Computed values

Compound & Symmetry & System & Method & Remark & Result & expt. \\
\hline
TiFeNi₆ & Fm3̄m, no. 225 & double counting: fixed, bands: r2scan, kelvin: 600 & r²SCAN+DMFT at 600 K with a fixed double counting & sensitive to the assumed scattering & paramagnetic PF (DMFT, 600 K) 6.3 μW/(cm K²) & - \\
Zr₅C₄ & P1̄, no. 2 & - & DFT-r2SCAN & - & total magnetic moment per atom 0.00 μ_B/atom & - \\
AlN & - & - & DFT-r2SCAN & - & highest principal lattice thermal conductivity (LTC) at 300 K from an r2SCAN phonon BTE calculation 341.64 W/m·K; lattice thermal conductivity enhancement on isotopic purification at 300 K (r2SCAN) 0.1 % & - \\
Ba₃MnTa₂O₉ & P3̄m1, no. 164 & - & r²SCAN+U & - & total magnetic moment per atom 0.00 μ_B/atom & - \\
Sc₄Rh₇As₆ & Im3̄m, no. 229 & - & DFT-r2SCAN & - & r2SCAN logarithmically averaged phonon energy ħω_log 16.0 meV; λL (clean limit, r2SCAN) 82 nm; ξ_clean (r²SCAN) 498 nm; λ⟨ω²⟩ (r2SCAN) 148 meV² & - \\
Ag2CdGeTe2Se2 & C2 & - & DFT-r2SCAN & - & enthalpy of formation -0.29 eV atom⁻¹ & - \\
perrierite-type Sr₄Ti₅Si₄O₂₂ & C2/m, no. 12 & - & r²SCANh & - & static dielectric constant 19.7 & - \\
Sr₂GaSbO₆ & R3̄, no. 148 & - & DFT-r2SCAN & - & calculated band gap 2.28 eV & Sr2GaSbO6 (I4/m): band gap 3.52 eV (powder, 295 K, diffuse reflectance) \\
AgAlCl₄ (100) & I4̄, no. 82 & - & DFT-r2SCAN & - & surface energy σ 0.09 J m-2 & - \\
Li₂ZnSnSe₄ & I4̄2m, no. 121 & - & r²SCAN+rVV10 & - & modulus of elasticity in shear 17 GPa; Young's modulus 44 GPa & - \\
CaY₂Pd₃Al₃ & Amm2, no. 38 & - & r²SCAN+rVV10 & - & modulus of elasticity in shear 29 GPa; Young's modulus 79 GPa & - \\
LiTlSe & P4/nmm, no. 129 & - & r²SCAN+rVV10 & - & V/N 23.6 Å^3/atom & - \\
β-Ga₂O₃ & C2/m, no. 12 & - & Boltzmann equation in r²SCAN & - & wave-like tunneling fraction of the lattice thermal conductivity at 300 K from the Boltzmann transport equation with r2SCAN 1.76 %; ratio of largest to smallest principal lattice thermal conductivity at 300 K from the phonon Boltzmann equation at the r²SCAN level 1.65; r2SCAN phonon thermal conductivity κph in the direction of poorest heat conduction at 300 K 13.49 W/m·K; average phonon linewidth-to-frequency ratio at 300 K from the Boltzmann transport equation with r2SCAN 1.33 %; directionally averaged lattice thermal conductivity κL at 300 K from the r2SCAN phonon BTE 17.52 W/m·K & thermal conductivity 21 W/(m K) (β) \\
mcbirneyite (Cu₃V₂O₈) & - & gap: own, wavelength: 193, period: 100, width: 30, height: 150 & r²SCAN+U, with independent particles & - & film n at 193 nm 1.98; imaginary part of the film's refractive index at 193 nm 1.28 & - \\
AgInGeSe₄ & I4̄, no. 82 & - & DFT-r2SCAN & - & enthalpy of formation -0.45 eV atom⁻¹ & - \\
Zr₃CuO & Cmcm, no. 63 & - & DFT-r2SCAN & - & relative width of the superconducting gap distribution on the Fermi surface in r2SCAN, with any spin-orbit coupling correction 52 %; defect-free London length λL 84.8 nm; ξ_clean (r²SCAN, incl. spin-orbit coupling correction, if any) 50 nm; λ⟨ω²⟩ (r2SCAN, with any SOC correction) 235 meV²; logarithmic moment ω_log of the Eliashberg spectral function at the r2SCAN level, after any spin-orbit correction 13.5 meV & - \\
GaGeO3 & P-31m & temperature: 300, mass of: Ga, mass: 280.0 & Boltzmann equation in r²SCAN, with Ga's mass set to 280 & - & wave-like tunneling fraction of the lattice thermal conductivity at 300 K from the Boltzmann transport equation in r2SCAN with the mass of one element altered 1.00 %; relative weight of four-phonon processes in the scattering of heat-conducting phonons at 300 K after changing the mass of one atomic species (r2SCAN Boltzmann transport) 5.0 %; mean free path Λ50 at which the normalized cumulative κ_lat reaches 0.5 (r²SCAN BTE, one element's mass modified, T = 300 K) 454.8 nm; κL along a at 300 K (BTE, r2SCAN, one element's mass modified) 23.09 W/m·K; κL along b at 300 K (r2SCAN, phonon BTE, modified mass for one element) 23.09 W/m·K; κph ∥ c (300 K, phonon BTE, DFT-r2SCAN, modified mass for one element) 15.94 W/m·K & - \\
MgCdS₂ & P4̄m2, no. 115 & - & r²SCAN+rVV10 & - & modulus of elasticity in shear 18 GPa; Young's modulus 49 GPa & - \\
CaCdSeS & P3m1, no. 156 & - & DFT-HSE06 & - & calculated band gap 1.68 eV & - \\
C15 CaPd2 & Fd-3m & (100) surface & DFT-r2SCAN & - & surface energy σ 1.23 J m-2 & - \\
LaSnO & P4/nmm & - & r²SCAN+rVV10 & - & enthalpy of formation -2.35 eV atom⁻¹ & - \\
Y3In5O12 & Ia-3d & - & r²SCANh & - & calculated band gap 3.34 eV & - \\
ZnBeO₂ & Pna2₁, no. 33 & - & an optimally tuned hybrid (PBE-based) & - & tuned short-range Hartree–Fock exchange fraction 30.8 %; spread of the Wannier function used for tuning 0.94 Å² & - \\
Zn₂SnSiSb₄ & I4̄, no. 82 & - & DFT-r2SCAN & - & mass per unit volume 5.39 g/cm³; signed distance to the hull of all other phases (positive above) 29 meV atom⁻¹; cohesive energy Ec 2.69 eV atom⁻¹ & - \\